DFT results

Q: What does DFT-PBEsol give for Sn5 Te4 (No. 139)?
A: The formation energy from the elements is -0.07 eV atom⁻¹.

Q: What does DFT-PBE give for Ca2 Nb1 O6 Ti1 (No. 123)?
A: The density ρ is 4.241 g/cm^3, the average nearest-neighbour interatomic distance is 2.110 Å, the unit-cell parameter a is 3.957 Å, the unit cell dimension c is 7.924 Å and the average Ca-site bond length (12 nearest neighbors) is 2.804 Å.

Task: estimate the DFT (LDA) result for SnGeO4 (Cmmm) (+4.5% uniaxial strain along [100], other dimensions held).
Answer: lowest zone-centre optic mode frequency (negative when imaginary) 131.9 cm^-1

Q: What does PET-OMat-S (machine-learned potential) give for Al1 C2 Ti3 (No. 194) (+0.75% equibiaxial strain in (0001))?
A: The E<sub>strained</sub> − E<sub>unstrained</sub> is 1.624 meV/atom and the average in-plane normal stress (+ tensile, − compressive) is 2.679 GPa.

Q: What does DFT (LDA) give for Al1 Bi1 O3 (No. 160) (-1.2% equibiaxial strain in (0001))?
A: The V/N is 10.5 A^3/atom.

Task: estimate the DFT-PBE result for bcc Fe.
Answer: total magnetic moment per atom 2.17 Bohr magnetons per atom
Experiment gives Fe (Im-3m) a saturation moment per atom of 2.22 μB (magnetization).

Q: What does DFT-PBE give for Ca2 Ge1 Hf1 O6 (No. 123) (remark: doubtful: it includes the strain energy of another functional's geometry)?
A: The formation energy from the elements is -2.63 eV atom⁻¹.

Task: estimate the LAK result for stumpflite (PtSb) (starting from the P63/mmc structure).
Answer: electronic DOS in a window of about ±0.2 eV centered on the Fermi energy 0.448 states/eV per atom and Fermi-surface average of v<sub>F</sub> 7.897 10⁵ m/s

Task: estimate the DFT-PBEsol result for Al2 As3 Ga2 Sb1 (No. 6).
Answer: formation energy from the elements -0.30 eV atom⁻¹

Task: estimate the DFT-PBEsol result for Mg4TeSeS2 (Cm) (remark: doubtful).
Answer: orientationally averaged effective hole mass (harmonic average) 0.640 m₀

Q: What does DFT-PBE give for Al1 Cu2 I1 N2 (No. 119)?
A: The electronic DOS in a window of about ±0.2 eV centered on the Fermi energy is 0.248 states/eV per atom.

Q: What does DFT-HSE06 give for Cd2Sb2Te5 (P-3m1) (+1.5% uniaxial strain along [11-20]) (remark: doubtful: the step to a band edge, which was taken from another method's bands, may not hold here)?
A: The calculated bandgap is 0.00 eV.

Task: estimate the DFT-PBE result for WMoN2 (P-6m2) (-2% biaxial strain in the (0001) plane) (remark: without LO-TO splitting).
Answer: maximum zone-center phonon frequency (no LO-TO splitting) 503 cm^-1

Q: What does LAK give for Hf1 N2 Zr1 (No. 123) (+2.4% equibiaxial strain in (001))?
A: The electronic DOS in a window of about ±0.2 eV centered on the Fermi energy is 0.309 states/eV per atom and the Fermi-surface average of v<sub>F</sub> is 10.13 10⁵ m/s.

Q: What does DFT-r2SCAN give for PbHgSe2 (P3m1)?
A: The formation energy from the elements is -0.32 eV atom⁻¹.

Task: estimate the DFT (LDA) result for GaVS2Se2 (Pm).
Answer: electronic DOS in a window of about ±0.2 eV centered on the Fermi energy 0.515 states/eV per atom and largest local magnetic moment (spin contribution) 0.000 Bohr magnetons

Q: What does DFT-PBE give for Fe8 Pt4 Si1 Sn4 (No. 87)?
A: The V/N is 15.3 A^3/atom.

Task: estimate the DFT-PBEsol result for Ge1 P4 Si2 (No. 11) (+2.4% equibiaxial strain in (100)).
Answer: unit-cell parameter a 9.522 Å, b 3.804 Å, unit cell dimension c 10.06 Å, density ρ 2.673 g/cm^3, average nearest-neighbour interatomic distance 2.273 Å and smallest first-neighbour distance of phosphorus 2.227 Å

Task: estimate the DFT-r2SCAN result for Ba3 Se9 Ti2 Zr1 (No. 99) (biaxially strained by +2.4% in the (100) plane, cell otherwise fixed).
Answer: calculated bandgap 0.00 eV

Task: estimate the PET-OMAD-S (machine-learned potential) result for In1 La6 Mg1 (No. 123).
Answer: shear modulus (VRH average) 12.97 GPa, VRH-averaged elastic modulus E 34.56 GPa, elastic tensor component C<sub>11</sub> 49.62 GPa, elastic tensor component C<sub>12</sub> 27.93 GPa, elastic tensor component C<sub>13</sub> 25.91 GPa and elastic tensor component C<sub>33</sub> 50.11 GPa

Q: What does DFT-PBEsol give for L21 LuCu<sub>2</sub>In (remark: without LO-TO splitting)?
A: The maximum zone-center phonon frequency (no LO-TO splitting) is 162 cm^-1.

Q: What does DFT-PBEsol give for Ag1 Fe2 In1 Te4 (No. 121)?
A: The total magnetic moment per atom is 0.00 Bohr magnetons per atom.

Task: estimate the DFT-PBEsol result for GeTiO3 (Pm-3m).
Answer: lowest zone-centre optic mode frequency (negative when imaginary) -243.4 cm^-1, mean electronic dielectric constant ε<sub>∞</sub> 9.740, mean long-wavelength refractive index 3.121 and n<sub>e</sub> − n<sub>o</sub> 0.000

Task: estimate the PET-OMAD-S (machine-learned potential) result for Al1 In1 N6 Sc4 (No. 12) (+0.5% uniaxial deformation along [010]).
Answer: E<sub>strained</sub> − E<sub>unstrained</sub> 0.271 meV/atom and uniaxial normal stress (compression negative) 1.637 GPa

Q: What does DFT-PBEsol give for Br6 Ir1 Ti1 (No. 5)?
A: The calculated bandgap is 0.00 eV.

Task: estimate the DFT-PBE result for F4 Mg1 Mn1 (No. 65) (remark: doubtful).
Answer: orientationally averaged effective hole mass (harmonic average) 3.700 m₀

Task: estimate the PET-OMAD-S (machine-learned potential) result for LiGaSe2 (R3m).
Answer: shear modulus (VRH average) 15.30 GPa, VRH-averaged elastic modulus E 40.15 GPa, ν (Hill average) 0.312, polycrystalline longitudinal sound velocity 3.631 km/s, isotropic aggregate V<sub>S</sub> 1.896 km/s and Debye temperature from elastic constants 222.4 K

Task: estimate the DFT-PBEsol result for In2AlGaO6 (R3) (at 12 GPa).
Answer: electron effective mass m* 0.26 m₀

Task: estimate the DFT-PBE result for Bi2 C1 Se1 (No. 8).
Answer: average Se-site bond length (6 nearest neighbors) 3.085 Å

Task: estimate the MACE-MPA-0 (machine-learned potential) result for Ga2 Mg1 Sb2 (No. 166).
Answer: formation energy from the elements -0.15 eV atom⁻¹

Q: What does DFT-PBE give for a 2D sheet of Se1 Sn1?
A: The CBM depth below vacuum is 3.42 eV.

Task: estimate the DFT-r2SCAN result for NiAs-type PtBi (No. 194) (pressure: 3 GPa).
Answer: electronic DOS in a window of about ±0.2 eV centered on the Fermi energy 0.426 states/eV per atom and Fermi-surface average of v<sub>F</sub> 9.520 10⁵ m/s